DFT results

Crystal, Space group, System, Method, Remark, Result, observed
L12 Sn3La, Pm-3m, -, WC+SOC, doubtful, average DOS within approximately ±0.2 eV of the Fermi level 0.629 states/eV per atom, -
tetragonal Rh2SrP2, I4/mmm, in the unit cell of BaRh2P2, TPSS, -, average DOS within approximately ±0.2 eV of the Fermi level 0.564 states/eV per atom, -
bcc Mo, -, "biaxially strained by +1.6% in the (110) plane, cell otherwise fixed", r2SCAN+D3(BJ), -, average DOS within approximately ±0.2 eV of the Fermi level 0.574 states/eV per atom; average Fermi velocity 8.105 10⁵ m/s; direction-averaged Drude plasma frequency 8.467 eV; mean ρ0 × λ over crystal directions 6.400 10⁻¹⁶ Ω m²; total energy per atom referenced to zero strain 15.19 meV/atom; mean in-plane stress σ∥ (positive = tensile) 9.468 GPa, "Mo (Im-3m): product of resistivity and mean free path 6.2 10⁻¹⁶ Ω m² (film, 295 K, by Fuchs' model, Fuchs-Sondheimer fit of resistivity against thickness); unstrained Mo (Im-3m): plasma energy 7.46 eV (by Drude fit to optical constants)"
hexagonal GeSe2, P63mc, -, optB88-vdW, -, average DOS within approximately ±0.2 eV of the Fermi level 0.371 states/eV per atom, -